Computed values

DFT (LDA) run on Zr3GeO8 (I-42m), +1.6% biaxial strain in the (001) plane finished: computed band gap = 3.84 eV
DFT-r2SCAN run on S1 Te5 Zn6 (Cm) (remark: doubtful: it includes the strain energy of another functional's geometry) finished: energy of formation = -0.60 eV/atom
DFT (LDA) run on natrite (disodium carbonate), (001) in-plane biaxial strain of +2.4% finished: energy relative to the unstrained cell = 5.090 meV/atom, mean in-plane stress, positive in tension = 3.117 GPa
mBJ run on Ga5ScN6 (R3) finished: computed band gap = 3.39 eV
DFT-PBE run on CaF2 (P42/mnm), +2.4% biaxial strain in the (001) plane finished: lowest optical phonon at the zone centre (negative if imaginary) = 77.89 cm⁻¹, mean electronic relative permittivity = 2.054, long-wavelength refractive index (mean over directions) = 1.433, birefringence (extraordinary less ordinary index) = 0.032; vs lab value: CaF2 (Fm-3m): size of the birefringence 0.0025 (evaporated film, from columnar microstructure, optic axis normal to film); unstrained CaF2 (Fm-3m): refractive index 1.43 (typical value); unstrained CaF2 (fluorite, Fm-3m): electronic permittivity 2.05 (300 K, FT-IR reflectivity and transmittance with Lorentz fit)
DFT-PBE run on Mo1 Se3 Y1 (P3m1) finished: density of states within about 0.2 eV of the Fermi level = 0.490 states/eV per atom, spin polarisation near the Fermi level = 1.89 %, largest spin moment on one atom = 0.913 μB
DFT-PBEsol run on Se4 V1 W1, two-dimensional (2D) nanosheet, same cell size and shape as MoWSe4 finished: density of states within about 0.2 eV of the Fermi level = 0.644 states/eV per atom, largest spin moment on one atom = 0.261 μB
PET-OMAD-S (machine-learned potential) run on N3 V1 W2 (R32), ordered, space group R32, 42% unlike pairs finished: energy of formation = -0.74 eV/atom
DFT-PBEsol run on BaSrFeBiO6 (F-43m), at 4 GPa (remark: not the ground state; doubtful) finished: density of states within about 0.2 eV of the Fermi level = 0.169 states/eV per atom, spin polarisation near the Fermi level = -81.75 %
DFT-r2SCAN run on C8 Ge1 Si7 (P3m1) finished: bulk modulus = 223 GPa
PW91 run on AsAlO3 (R3m), at 3 GPa finished: mean electron mass = 0.72 m_e
DFT-PBEsol run on SrZrO3 (P4mm) (remark: without LO-TO splitting) finished: top optical phonon = 565 cm-1
DFT-PBEsol run on hcp elemental lead (P6_3/mmc) finished: density of states within about 0.2 eV of the Fermi level = 0.549 states/eV per atom, shear modulus (Hill average) = 11.17 GPa, Young's modulus (Hill average) = 31.03 GPa, elastic constant C11 = 70.83 GPa, elastic constant C12 = 43.33 GPa, elastic constant C13 = 33.83 GPa; vs lab value: Pb (Fm-3m): shear modulus 5.4 GPa (approximate), Young's modulus 16 GPa
PET-OMat-S (machine-learned potential) run on Al4 As3 Sb1 (P-43m) finished: lowest optical phonon at the zone centre (negative if imaginary) = 80.22 cm⁻¹
PET-OMat-S (machine-learned potential) run on tungsten monophosphide (P-6m2) (remark: without LO-TO splitting) finished: top optical phonon = 390 cm-1
rev-vdW-DF2 run on Cd1 O4 Pb1 Zn2 (P4mm) (remark: doubtful) finished: volume = 15.3 Å³/atom